DFT results

Experimentally, Ta2O5 (Amm2) has a band gap of 4.0 eV (powder, diffuse reflectance). Within r2SCAN, Ta2O5 (Pbam) is found to have a calculated direct gap E_g,dir of 3.555 eV.